Simulation summary

r2SCANh predicts that YBi<sub>17</sub>Sc<sub>6</sub>O<sub>36</sub> in P1 has an E<sub>f</sub> of -1.95 eV per atom. r2SCAN+rVV10 predicts that Cs<sub>3</sub>ZnBr<sub>5</sub> in I4/mcm has an E<sub>f</sub> of -1.77 eV per atom. r²SCAN predicts that Ca<sub>3</sub>Nb<sub>4</sub>O<sub>12</sub>F<sub>2</sub> in R-3m has an E<sub>f</sub> of -3.25 eV per atom. r2SCAN+rVV10 gives Li<sub>3</sub>MgAl<sub>2</sub> in P2<sub>1</sub>/m an E<sub>f</sub> of -0.10 eV per atom. HSE predicts that ZrTiInN in P6<sub>3</sub>mc has an E<sub>f</sub> of -1.14 eV per atom. r²SCAN gives cubic Pt<sub>3</sub>Al an E<sub>f</sub> of -0.72 eV per atom. In experiments on Pt3Al (P4/mbm), the formation enthalpy is -280 kJ/mol (quoted from the de Boer 1988 and Pretorius 1991 compilations). r²SCAN predicts that Fe<sub>3</sub>Sn in Pm-3m has an E<sub>f</sub> of 0.09 eV per atom. r²SCAN gives Hf<sub>20</sub>Ag<sub>3</sub>BeSn<sub>12</sub> in P-31m an E<sub>f</sub> of -0.38 eV per atom.